Si5GeN8 (space group Pm, monoclinic) by SevenNet-0 (machine-learned potential) -> volume 10.9 Å³ per atom
K2NiF4-type barium orthoplumbate, at a pressure of 15 GPa by DFT (PBE) -> volume 16.2 Å³ per atom [measured: Ba2PbO4 (I4/mmm) at ambient pressure: volume 17.53 Å³/atom (diffraction)]
GST124 (space group I-4m2, tetragonal) by DFT (PBE) -> volume 32.4 Å³ per atom
double perovskite Cs2CuBiCl6 (space group Fm-3m, cubic), at a pressure of 2 GPa by DFT (PBEsol) -> volume 26.5 Å³ per atom